DFT results

crystal & space group & system & experiment & theory & remark & result \\
\hline
In$_3$Ag$_5$O$_4$ & C2/m & - & - & SevenNet-0 (machine-learned potential) & - & modulus of rigidity (Hill average) 8.67 GPa; Hill-averaged Young's modulus 24.46 GPa; Poisson's ratio ν$_H$ in the Hill approximation 0.411; longitudinal wave speed c$_L$ in a polycrystal 2.929 km/s; shear sound speed (polycrystalline) 1.137 km/s; Debye temperature derived from elastic moduli 142.4 K \\
Co$_3$Bi$_2$S$_2$ & C2/m & - & - & SevenNet-0 (machine-learned potential) & - & E$_{form}$ -0.23 eV atom⁻¹ \\
YNi$_4$B & P6/mmm & - & - & DFT-PBEsol & - & electronic density of states near the Fermi level (within about 0.4 eV) 0.558 states/eV per atom \\
In$_2$GaAs$_3$ & P3m1 & - & - & PET-MAD-S 1.6 (machine-learned potential) & - & cell volume per atom 26.6 Å^3/atom \\
NiAl$_2$ & P$\bar{3}$m1 & (0001)-plane biaxial strain: +1% & - & SevenNet-0 (machine-learned potential) & - & cell volume per atom 13.9 Å^3/atom \\
CoNiSi$_4$ & P4/mmm & +1% [001] uniaxial strain & - & PET-OMat-S (machine-learned potential) & without LO-TO splitting & highest-frequency Γ mode without LO–TO splitting 379 cm-1 \\
FeCoNiPt & P4/mmm & - & - & DFT-PBEsol & - & E$_{form}$ -0.07 eV atom⁻¹ \\
TiTaAl$_2$ & Amm2 & (010)-plane biaxial strain: -1% & - & PET-MAD-S 1.6 (machine-learned potential) & - & cell volume per atom 16.1 Å^3/atom \\
ordered Hf$_{0.5}$Ti$_{0.5}$O$_2$ & Pmmm & +2.25% [100]/[001] shear strain & - & PET-OMat-S (machine-learned potential) & - & E$_{strained}$ − E$_{unstrained}$ 1.856 meV per atom; shearing stress 2.265 GPa \\
ordered AlAs$_{0.5}$P$_{0.5}$ & R3m & (11$\bar{2}$0)-plane biaxial strain: +1.5% & - & DFT-PBEsol & - & E$_{strained}$ − E$_{unstrained}$ 4.751 meV per atom; mean in-plane normal stress in the tension-positive convention 2.361 GPa \\
CoPd & P3m1 & - & CoPd (alloy, Fm-3m): saturation moment per atom 1.165 μB (magnetic induction) & AM05 & - & net spin moment 1.07 μB/atom \\
Sn$_2$SiGeSe$_8$ & - & 2D slab, +4.8% in-plane biaxial strain & - & DFT (LDA) & - & electron affinity χ 5.99 eV \\
alpha-TeVO$_4$ & - & +1.5% [100] uniaxial strain & - & DFT-PBE & - & largest single-site spin moment (m$_{max}$) 0.994 μ_B; E$_{strained}$ − E$_{unstrained}$ 0.620 meV per atom; applied uniaxial stress (σ > 0 for tension) 1.252 GPa \\
Bi4Sb2Te9 & - & sheet, +1% biaxial strain in its plane & - & DFT-PBEsol & - & ionization potential (IP) 5.22 eV \\
rhombohedral germanium telluride & - & (0001)-plane biaxial strain: -2.4% & unstrained GeTe (Fm-3m): volume 27.27 Å³/atom (diffraction) & MACE-MPA-0 (machine-learned potential) & - & cell volume per atom 28.2 Å^3/atom \\
FeIr3 & Pm-3m & - & - & DFT-PBEsol & not the ground state & electronic density of states near the Fermi level (within about 0.2 eV) 1.492 states/eV per atom; average v$_F$ 2.868 10⁵ m/s; degree of spin polarisation around E$_F$ 24.47 %; largest single-site spin moment (m$_{max}$) 2.354 μ_B \\